Calculated properties

With DFT-r2SCAN, we obtain for hexagonal LaRu₃Si₂ in P6/mmm (remark: doubtful: it relaxed to a cell whose proportions differ from the given one's by over 8%) a calculated band gap of 0.00 eV. When LaRu3Si2 (phase not stated) is measured, the band gap is 0 eV (a metal, no gap).
With DFT-HSE06, we obtain for tetragonal Rb₂ScAgBr₆ in P4/mmm (P4/mmm ordering, 67% unlike pairs) a calculated band gap of 3.17 eV.
With optB88-vdW, we obtain for trigonal ScGe₂SbSe₅ in P3m1 (+3% strain applied along the [1-100] axis) a calculated band gap of 0.63 eV.
Calculations on Sn3ZnO4 in Pmm2 (+2% biaxial strain in the (001) plane) with PBE0@PBE yield a calculated band gap of 1.95 eV.
Calculations on monoclinic NiPS₃ in C2/m with DFT-HSE06 yield a calculated band gap of 2.62 eV. Experiment gives it a band gap of 1.6 eV (monoclinic, approximate).
With B3LYP, we obtain for tetragonal TaTe₄ in P4/mcc a calculated band gap of 0.00 eV. Experimentally, TaTe4 (P4/mcc) has a band gap of 0 eV (metallic, no gap).
With DFT (LDA), we obtain for zinc-blende AlN a calculated band gap of 3.26 eV. When it is measured, the band gap is 5.34 eV (zincblende).
With PBEsol0, we obtain for 3C-SiC in F-43m a calculated band gap of 3.03 eV. As measured, it has a band gap of 2.39 eV (3C, 298 K).
With HSE06@PBE, we obtain for tetragonal Zr₃GeO₈ in I-42m a calculated band gap of 6.05 eV.
Calculations on monoclinic In₂Ga₂AlP₅ in Cm with HSE06@PBE yield a calculated band gap of 2.14 eV.
With DFT-r2SCAN, we obtain for HfSn2GeO8 in Pmmm (-1.6% biaxial strain in the (100) plane) a calculated band gap of 2.13 eV.
Calculations on hexagonal ZrNbN₂ in P-6m2 ((0001) plane strained biaxially by +1%, remaining dimensions unchanged) with optB88-vdW yield a calculated band gap of 0.00 eV.
With DFT-PBEsol, we obtain for L12 HfRh₃ a calculated band gap of 0.00 eV. As measured, it has a band gap of 0 eV (Cu3Au type, a metal, no gap).
Calculations on cuprite (Cu₂O) with GW (G0W0@PBE) (remark: doubtful: the result may have an error that comes from the set-up or the analysis) yield a calculated band gap of 0.80 eV. In the lab, it shows a band gap of 2.0 eV (0 K).
With DFT-PBE, we obtain for orthorhombic CaZrGa₂Si₂ in Imm2 (constrained to the CaZrSn₂Si₂ lattice) a calculated band gap of 0.00 eV.
Calculations on rhombohedral Sr₃Mn₂O₈ in R-3m with DFT-PBEsol yield a calculated band gap of 0.91 eV.
Calculations on monoclinic Ge₃Si₃N₈ in Pm (+3% strain applied along the [100] axis) with HSE06@PBE yield a calculated band gap of 4.40 eV.
Calculations on monoclinic Zn₂SO₄ in P2/c with PBE0@PBE yield a calculated band gap of 4.30 eV.
Calculations on monoclinic Li₂TaVO₆ in C2/m (constrained to the Li₂TaNbO₆ lattice) with PBE+U yield a calculated band gap of 2.14 eV.
Calculations on layered hexagonal ScN with DFT-r2SCAN yield a calculated band gap of 0.84 eV. When ScN (Fm-3m) is measured, the band gap is 0.9 eV.
With DFT-r2SCAN, we obtain for WO2 in P42/mnm (on the lattice of PbO2) a calculated band gap of 0.00 eV.
Calculations on orthorhombic InBPSb in Pmm2 with HSE03 yield a calculated band gap of 0.00 eV.
Calculations on hexagonal V₂SiN₂S₂ in P-6m2 (under biaxial strain of -0.8% in the (0001) plane) with DFT-PBEsol yield a calculated band gap of 0.00 eV.
With WC, we obtain for tetragonal SnGe in I-4m2 a calculated band gap of 0.00 eV.
With GLLB-SC, we obtain for cubic AlP a calculated band gap of 2.83 eV. When it is measured, the band gap is 2.5 eV (4 K, excitonic edge of the indirect gap).
With GW (G0W0@PBE), we obtain for Pb2HfTiS6 in Amm2 a calculated band gap of 1.42 eV.
With DFT-PBE, we obtain for cubic LiNiAl₂ in Fm-3m (constrained to the LiIrAl₂ lattice) a calculated band gap of 0.00 eV.
Calculations on tetragonal SrPd₂Sb₂ in P4/nmm with DFT-PBE yield a calculated band gap of 0.00 eV. Experiment gives it a band gap of 0 eV (CaBe2Ge2 type, a metal, no gap).
Calculations on monoclinic Y₃Ga₂Al₃N₈ in Pm with DFT-PBEsol yield a calculated band gap of 1.32 eV.
Calculations on tetragonal SbSe₂F in P4₂/mmc with DFT-PBEsol yield a calculated band gap of 0.00 eV.
Calculations on SnGe3Si12 in Cm (+2.4% biaxial strain in the (100) plane, other dimensions held) with HSE06@PBE yield a calculated band gap of 0.91 eV.
With optB88-vdW, we obtain for 1T-TiSe2 in P-3m1 (at 4.5 GPa) a calculated band gap of 0.00 eV. In experiments on TiSe2 (P-3m1) at ambient pressure, the band gap is 0.07 eV.